Simulation summary

Ca3NiGe3 (C2/m) by r2SCAN -> formation energy -0.68 eV per atom
Ba3Mo2O8 (C2) by r²SCAN+U -> density 5.53 g/cm³, energy above competing phases 73 meV/atom
Ta3AlO9 (No. 15) by GW (G₀W₀@HSE06) -> calculated band gap 6.14 eV
Rb2B2Se7 (No. 15) by r2SCAN -> volume 28.9 Å³ per atom [expt.: volume 27.76 Å³/atom (diffraction)]
In2Ba3O6 (No. 139) by r2SCAN -> electronic permittivity by r2SCAN 4.24
ordered CdSn0.5Si0.5P2 (No. 82) by r²SCAN+rVV10 -> net magnetic moment 0.00 μB per atom
BiIn2As (No. 122) by r²SCAN+rVV10 -> calculated band gap 0.00 eV
InAlSb2 (P-4m2) by r²SCAN+rVV10 -> density 5.04 g/cm³, energy above competing phases 8 meV/atom, cohesive energy 3.21 eV/atom
scheelite-type CrSrO4 by r²SCAN+U -> net magnetic moment 0.00 μB per atom
Sc4Sr3O9 (No. 146) by DD-r²SCANH with spin-orbit coupling -> calculated band gap 6.05 eV
TiCrLaCaO6 (No. 7) by r2SCAN -> volume 11.5 Å³ per atom
FeRbSi2O6 (No. 15) by r²SCAN+U -> formation energy -2.57 eV per atom
GaFeMn (No. 62) by r2SCAN -> volume 13.2 Å³ per atom
beta-B2O3 (Cmc21) by HSE06 -> calculated band gap 10.64 eV [expt.: B2O3 (amorphous): optical gap 7.2 eV]
ZrHf2B6 (No. 191) by the RPA on formation and cohesion (on r²SCAN's orbitals) (remark: from hcp Zr) -> formation energy by the RPA -1.036 eV per atom
ordered TeBrCl (No. 1), (02-1) surface plane by r²SCAN+rVV10 -> surface energy 0.18 J/m²
TiLa2N3 (No. 71), (103) surface plane by r2SCAN -> surface energy 0.57 J/m²
LiSrCl3 (R3c) by r2SCAN -> net magnetic moment 0.00 μB per atom
NiMg3O4 (No. 221), gap: HSE06, wavelength: 589, thickness: 500 by an independent-particle absorption spectrum (r²SCAN+U, shifted to HSE06's gap) -> calculated height of the onset of absorption above the band gap 0.40 eV, refractive index at 589 nm 1.85, birefringence at 589 nm 0.000
GaTi3C2 MAX phase by r2SCAN -> shear modulus 137 GPa, Young's modulus 324 GPa
ZrAsTe (No. 71) by r²SCAN+D4 -> net magnetic moment 0.00 μB per atom
Lu3Ni6Si2 (Im-3m) by r2SCAN -> shear modulus 83 GPa, Young's modulus 208 GPa
Zn2BiLi3O6 (No. 12) by r2SCAN -> bulk modulus 109 GPa
BaNdInO4 (P21/c) by r²SCAN+rVV10 -> bulk modulus 116 GPa